Calculations on tetragonal Ag₂W₅Mg₃ [#129] with DFT-r2SCAN yield a ΔEf of 0.0 eV/atom.
Calculations on CaIrO3-type aluminum(III) oxide with DFT-r2SCAN yield a cell volume per atom of 8 Å³/atom. When Al2O3 (R-3c) is measured, the volume is 8.50 Å³/atom (diffraction).
With r2SCAN+U, we obtain for the (213̄0) face of hexagonal GaIn₂Fe₃O₉ [#193] a surface energy per unit area of 1.3 J/m^2.
Calculations on tetragonal AgTlS₂ [#119] with DFT-r2SCAN yield a cell volume per atom of 24 Å³/atom.
With r2SCAN+DMFT at 600 K with no U on the anions, paramagnetic, we obtain for BaTcO3 [Pm-3m] (double counting: following, bands: r2scan, kelvin: 600) an Eg (DMFT, paramagnetic) of 0.0 eV, a largest persistent on-site moment along one axis in the paramagnetic DMFT solution of 0.77 Bohr magnetons and a largest instantaneous local magnetic moment along one axis from DMFT of 1.82 Bohr magnetons.
With r2SCAN+U, we obtain for hexagonal GaIn₇Fe₆O₂₁ [#176] a ρ of 6.22 g/cm^3 and an energy relative to competing phases of 10 meV atom⁻¹.
With DFT-r2SCAN, we obtain for La2NbO4 [I4/m] a total magnetic moment per atom of 0.0 μ_B/atom.
Calculations on hexagonal PdCoAs [#189] with DFT-r2SCAN yield a K0 of 187 GPa.
With DFT-r2SCAN, we obtain for orthorhombic AlMnO₃ [#62] a maximum on-site magnetic moment of 3.32 Bohr magnetons, a saturation magnetization of 0.00 T and a lowest energy among non-FM spin configurations, referenced to FM of -3 meV per magnetic atom.
Calculations on Pt2ZrSe4 [P21/m] with r2SCAN+rVV10 yield a ρ of 8.60 g/cm^3, an energy relative to competing phases of 50 meV atom⁻¹, a cohesive energy of 5.00 eV/atom and a density of states at the Fermi energy of 0.16 per eV per atom.
Calculations on orthorhombic RuGd₂O₅ [#62] with DFT-r2SCAN yield a ρ of 7.29 g/cm^3, an energy relative to competing phases of 152 meV atom⁻¹ and a cohesive energy of 6.24 eV/atom.
Calculations on the (011) face of monoclinic ordered Cs₀.₂₅Na₁.₇₅S₅ [#6] with DFT-r2SCAN yield a surface energy per unit area of 0.2 J/m^2.
Calculations on orthorhombic YSi₂N₃ [#52] with DFT-r2SCAN yield a calculated minimum direct band gap of 2.10 eV.
With DFT-HSE06, we obtain for rhombohedral Be₄MgO₅ [#160] a calculated energy gap of 6.2 eV.
With DFT-HSE06, we obtain for SnWO4 [Pnna] a cell volume per atom of 14 Å³/atom. In the lab, it shows a volume of 13.65 Å³/atom (diffraction).
With r2SCAN+rVV10, we obtain for Li8AgBi3 [P63/mcm] a shear modulus μ of 21.9 GPa and a Young's modulus (Y) of 53 GPa.
Calculations on orthorhombic AuCuAgNaS₂ [#70] with DFT-r2SCAN yield a ρ of 6.39 g/cm^3, an energy relative to competing phases of 23 meV atom⁻¹ and a cohesive energy of 3.35 eV/atom.
With r2SCAN+rVV10, we obtain for tetragonal GaHg₂AgTe₄ [#121] a calculated minimum direct band gap of 0.17 eV.
Calculations on tetragonal Ru₂SrAs₂ [#139] with DFT-r2SCAN yield a shear modulus μ of 43 GPa and a Young's modulus (Y) of 109 GPa.
Calculations on the (110) face of cubic SnMn₃Nb₁₂ [#202] with DFT-r2SCAN yield a surface energy per unit area of 2.5 J/m^2.
Calculations on rhombohedral Nb₂TaTiC₄ [#166] with the RPA on the bulk modulus (on r2SCAN's orbitals) yield a bulk modulus K calculated within the RPA of 304 GPa.
Calculations on SiN2 [Pa-3] with DFT-r2SCAN yield a ΔEf of -0.6 eV/atom.
Calculations on rhombohedral Mn₃O₆S [#146] with r2SCAN+U yield a ρ of 3.32 g/cm^3 and an energy relative to competing phases of 169 meV atom⁻¹.
With AFQMC on cohesion (against r2SCAN), we obtain for trigonal caesium tellurite [#164] a ΔE_coh (AFQMC − DFT) of 0.01 eV/atom.